Hf3Be [P63/mmc] was studied in PET-OMAD-S (machine-learned potential), where its Hill-averaged shear modulus G_H equals 36.22 GPa, its polycrystalline Young's modulus (Hill) equals 96.86 GPa, its elastic tensor component C11 equals 143.3 GPa, its elastic tensor component C12 equals 87.58 GPa, its elastic tensor component C13 equals 71.70 GPa and its elastic tensor component C33 equals 144.9 GPa. alpha-tin [Fd-3m] (under biaxial strain of -3% in the (001) plane) was studied in DFT (PBE) (remark: without LO-TO splitting), where its highest-frequency Γ mode without LO–TO splitting equals 182 cm^-1. As measured, Sn (alpha-Sn, diamond structure, Fd-3m) has a highest zone-centre phonon of 197 cm⁻¹ (film, Raman spectroscopy). C40 CrSi2 [P6222] was studied in DFT (PBEsol), where its Hill-averaged shear modulus G_H equals 167.2 GPa, its polycrystalline Young's modulus (Hill) equals 396.9 GPa, its elastic tensor component C11 equals 434.5 GPa, its elastic tensor component C12 equals 73.65 GPa and its elastic tensor component C13 equals 111.9 GPa. Experimentally, it has a shear modulus of 147 GPa, a Young's modulus of 354.6 GPa (single crystal), a C11 of 372.2 GPa (single crystal), a C12 of 45.3 GPa (single crystal) and a C13 of 82.6 GPa (single crystal). Sr2N (strontium subnitride) [R-3m] (at the lattice parameters of Ca2N) was studied in DFT (PBE), where its N(E) within ~0.2 eV of E_F equals 0.345 states/eV per atom and its mean Fermi speed equals 4.285 10⁵ m/s.